- Sc₂GaAl₂N₅ in R3m: LDA calculated VBM–CBM gap 2.68 eV
- anatase-type IrO₂: r2SCAN atomic volume 12.3 Å³ per atom; vs expt.: IrO2 (P42/mnm): volume 10.68 Å³/atom (diffraction)
- CdCu3O4 in Cm: PET-OMat-S (machine-learned potential) lowest zone-center optical phonon frequency (negative if imaginary) 45.50 cm^-1
- PbMgSe₂ in R3̄m, under an applied pressure of 1 GPa: HSE06 calculated VBM–CBM gap 1.17 eV